BaCu$_2$Te$_4$Th (#12) by DD-r2SCANH with spin-orbit coupling -> computed bandgap 1.0 eV
brannerite-type MgO$_6$V$_2$ (#12) by r2SCAN+U -> density ρ 3.66 g/cm³, E$_{hull}$ (compound itself excluded from the hull) -4 meV per atom
CrN$_2$Na$_2$ (#72) by DFT-r2SCAN -> computed bandgap 0.9 eV
B$_2$CoO$_6$Sr$_2$ (#12) by r2SCAN+U -> computed lowest direct bandgap 3.54 eV
orthorhombic GeN$_2$Zn by DFT-HSE06 -> computed lowest direct bandgap 3.21 eV; vs expt.: band gap 3.42 eV (powder)
TlCdClF2 (P4mm) by rev-vdW-DF2 -> density ρ 5.72 g/cm³, E$_{hull}$ (compound itself excluded from the hull) 34 meV per atom
AlAs$_2$CaLi (#156) by DFT-r2SCAN -> ΔE$_f$ -1.0 eV per atom
Co$_2$Cu$_3$O$_8$Sc (#166) by DFT-r2SCAN -> cell volume per atom 10 Å3/atom